Computed values

- PaB12 (space group Fm-3m): r2SCAN E_f -0.30 eV/atom
- Ta₃Te₂ (space group I4/mmm), pH: 7: a Pourbaix diagram (r2SCAN+rVV10, with tabulated energies of ions and oxides) Pourbaix decomposition energy at pH 7 and 1.23 V 7.07 eV/atom, fraction of non-O, non-H atoms dissolved or released as gas at pH 7 and 1.23 V 40 %, volume of O-bearing solid corrosion products normalized to the volume of material consumed (pH 7, 1.23 V) 1.1
- V₃GaC₂ (space group P6₃/mmc), helium interstitial (Heᵢ): r2SCAN He binding energy (one added atom) -4.00 eV, ΔV_rel(He_i) 7.4 Å^3, change in total magnetization of the cell upon insertion of one He atom 0.00 Bohr magnetons
- ZrNb2C2 (space group Immm): the RPA on formation and cohesion (on r2SCAN's orbitals) (remark: from hcp Zr) formation energy from exact exchange plus RPA correlation (EXX+RPA) -0.75 eV/atom
- SrNdAlO₄(110) slab (space group I4mm): HSE06, as a correction to r2SCAN+rVV10 (remark: 4f levels left out) IP (HSE06) 6.89 eV, HSE06 electron affinity of the most stable surface 2.18 eV
- Pb₁₆PtZr₁₂Ti₃O₄₈(101) slab (space group P1): r2SCAN (remark: perhaps lowered by a distortion) surface formation energy 1.03 J m-2
- CoHF₃ (space group Pnma): r2SCAN+U shear modulus μ 7 GPa, Young's modulus E 19 GPa
- Ba₂W₂N₅ (space group P2₁/c): r2SCAN E_f -0.90 eV/atom
- CdTi₄N₃(10-12) slab (space group P6₃/mmc): r2SCAN vacuum work function 3.34 eV
- Fe4Co (space group I4/m): r2SCAN shear modulus μ 86 GPa, Young's modulus E 223 GPa
- Ti₂MoIr(110) slab (space group Fm-3m): r2SCAN surface formation energy 2.64 J m-2
- MnPd7 (space group Fm-3m): r2SCAN bulk modulus B0 175 GPa
- Zr6O2N (space group Pnnm): LDA shear modulus μ 104 GPa, Young's modulus E 262 GPa
- LaPt₂Al₃ (space group P6/mmm), neutral aluminum vacancy (VAl), aluminum chemical potential at its upper limit: r2SCAN defect formation enthalpy ΔHf 2.10 eV
- Ba₂CaAs₂ (space group Cmcm): r2SCAN+rVV10 average surface energy of the equilibrium crystal shape 0.58 J m-2, fractional area of the dominant set of symmetry-equivalent faces on the Wulff polyhedron 42 %, degree of flatness of the equilibrium particle shape 1.034, elongation of the Wulff shape 1.12, Wulff crystal sphericity 0.89, nanoparticle formation energy (size 5 nm) -1.178 eV/atom
- NbSiO₄ (space group Pmmn): r2SCAN shear modulus μ 75 GPa, Young's modulus E 189 GPa
- Ca2Zr2O5Cl2 (space group I4/mmm): the study of doping limits (r2SCAN+rVV10, against HSE06's band edges) n-type doping limit below the conduction band minimum 0.62 eV, p-type doping limit above the VBM 1.50 eV
- Na₂AuSb (space group Cmcm): r2SCAN+rVV10 elongation of the Wulff shape 1.49, degree of flatness of the equilibrium particle shape 1.13, fractional area of the dominant set of symmetry-equivalent faces on the Wulff polyhedron 42 %, average surface energy of the equilibrium crystal shape 0.52 J m-2, nanoparticle formation energy (size 5 nm) -0.400 eV/atom, Wulff crystal sphericity 0.896
- LaIrIn₄ (space group Cmcm): r2SCAN elongation of the Wulff shape 1, degree of flatness of the equilibrium particle shape 1.028, fractional area of the dominant set of symmetry-equivalent faces on the Wulff polyhedron 28 %, average surface energy of the equilibrium crystal shape 0.99 J m-2, nanoparticle formation energy (size 5 nm) -0.391 eV/atom, Wulff crystal sphericity 0.96
- Ba₃Cr₂S₆(11-20) slab (space group R-3c): r2SCAN surface formation energy 0.60 J m-2
- Tb2PdAg (space group P4/mmm), (110) surface: r2SCAN OH adsorption energy (r2SCAN) -2.40 eV, OOH adsorption energy (r2SCAN) 1.29 eV, r2SCAN adsorption energy difference (OH minus OOH) -3.691 eV
- VNi₄₇Ge₁₆ (space group I4/mmm): PBEsol computed band gap 0.00 eV
- CeNiC2 (space group Amm2), (111) surface: r2SCAN surface formation energy 1.25 J m-2
- Sc₂IrCd (space group Pmmm): r2SCAN shear modulus μ 38 GPa, Young's modulus E 102 GPa